DFT results

TASK predicts that ordered Hf0.75Ti0.25SSe [Pm] has a theoretical direct band gap of 0.888 eV.
GW (G0W0 from r²SCAN) predicts that an ultrathin sheet of WSTe [R3m] (4 monolayers) has a theoretical direct band gap of 2.164 eV.
HSE06+D3(BJ) gives an ultrathin sheet of ordered InTe0.5Se0.5 [P-3m1] (2 monolayers) a theoretical direct band gap of 1.647 eV.
PBE0@PBE gives an ultrathin sheet of ordered GaTe0.5Se0.5 [P3m1] (3 monolayers) a theoretical direct band gap of 1.929 eV. As measured, GaTe0.5Se0.5 (alloy, monoclinic, C2/m) has a band gap of 1.8 eV (nanostructure, photoluminescence).
LDA (VWN) predicts that an ultrathin sheet of AsSeCl [C2/m] (3 monolayers) has a theoretical direct band gap of 1.237 eV.
TASK predicts that the (110) surface plane of Al2Se3 (aluminum selenide) [Imm2] (film 18.1 angstroms in thickness) has a theoretical direct band gap of 3.318 eV. When bulk Al2Se3 (defect wurtzite, P63mc) is measured, the band gap is 3.1 eV (300 K).
HSE06 gives the ordered LaNiAs0.5P0.5 (11-20) surface [P-6m2] (film 6.1 angstroms in thickness) a theoretical direct band gap of 0.573 eV.
HSE06 gives the (101) surface of MgGa2Te4 [I-42m] (10.7 Å film) a theoretical direct band gap of 2.010 eV.
PBEsol gives the (100) surface of Ga3PAs2 [C2] (11.8 Å film) a theoretical direct band gap of 0.860 eV.
HSE06 predicts that the (010) surface of TiGa2F8 [C2/m] (6.9 Å film) has a theoretical direct band gap of 4.638 eV.
PBEsol gives BiLi2CsBr6 [R-3] a theoretical direct band gap of 3.387 eV.
HSEsol predicts that the Ge3SSeTe (010) surface [Cm] (film 9.9 angstroms in thickness) has a theoretical direct band gap of 1.082 eV.
HSE06 predicts that the (100) surface of ZrTiO4 [P-421m] (4.7 Å film) has a theoretical direct band gap of 5.329 eV. Experimentally, bulk ZrTiO4 (alloy, Pbcn) has a band gap of 3.65 eV (diffuse reflectance at room temperature).
HSE06 predicts that the (100) surface plane of NbAsO5 (niobium oxide arsenate) [P4/n] (film 13.2 angstroms in thickness) has a theoretical direct band gap of 4.281 eV.
HSE06 gives the (010) surface plane of Cu2O3 (copper(III) oxide) [Fdd2] (film 14.9 angstroms in thickness) a theoretical direct band gap of 1.550 eV.
HSEsol predicts that the Mg3SSe2 (100) surface [Immm] (film 5.7 angstroms in thickness) has a theoretical direct band gap of 1.168 eV.
N12-SX gives Li2RaGeSe4 [I-42m] a theoretical direct band gap of 2.505 eV.
HSE06 predicts that the Ag2K2GeSe4 (001) surface [Fddd] (film 10.7 angstroms in thickness) has a theoretical direct band gap of 2.710 eV.
r2SCAN gives the BiCuSF2 (100) surface [Cmcm] (film 5.8 angstroms in thickness) a theoretical direct band gap of 2.266 eV.
r2SCAN predicts that the Bi2SrO6 (11-20) surface [P-31m] (film 11.2 angstroms in thickness) has a theoretical direct band gap of 1.235 eV.
SOGGA gives the CdKRbO2 (110) surface [I4mm] (film 11.3 angstroms in thickness) a theoretical direct band gap of 1.694 eV.
HSE06 gives the Zn2TlCsSb2 (11-20) surface [P-3m1] (film 4.5 angstroms in thickness) a theoretical direct band gap of 1.514 eV.
HSE06 predicts that the (010) surface of Ga3AlN2As2 [Cm] (7.1 Å film) has a theoretical direct band gap of 1.445 eV.
HSE06 predicts that the (110) surface plane of InNbO4 (indium niobate) [C2/m] (film 11.1 angstroms in thickness) has a theoretical direct band gap of 5.008 eV.
r2SCAN gives the (10-11) surface of InSnBr3 [R-3] (12.8 Å film) a theoretical direct band gap of 2.193 eV.
HSE06 predicts that PtSr2H6 [Cmce] has a theoretical direct band gap of 2.211 eV.
HISS+SOC gives the (100) surface of Si2GeSn [P2/m] (13.3 Å film, hydrogen-capped) a theoretical direct band gap of 0.879 eV.
HSE03 predicts that the ordered Mg0.4Cd0.6Te (100) surface [C2] (film 5.1 angstroms in thickness) has a theoretical direct band gap of 2.161 eV. As measured, Mg0.4Cd0.6Te (alloy, F-43m) has a band gap of 2.35 eV (film, 5 K).
HSE06+D3 predicts that an ultrathin sheet of Zr2HfS6 [R-3] (2 monolayers) has a theoretical direct band gap of 2.450 eV.
HSE12s gives the (010) surface plane of SrSiO3 (strontium metasilicate) [Pna21] (film 22.5 angstroms in thickness) a theoretical direct band gap of 5.592 eV.
TASK gives the ordered In0.6Ga0.4P0.2Sb0.8 (100) surface [Imm2] (film 8.8 angstroms in thickness) a theoretical direct band gap of 1.157 eV.
HSEsol predicts that the MgRb2Cl2Br2 (100) surface [I4/mmm] (film 12.5 angstroms in thickness) has a theoretical direct band gap of 4.997 eV.